In experiments on MnCoP (Pnma), the volume is 11.64 Å³/atom (diffraction). With SevenNet-l3i5 (machine-learned potential), we obtain for orthorhombic MnCoP (Pnma, no. 62) a volume of 11.3 A^3/atom.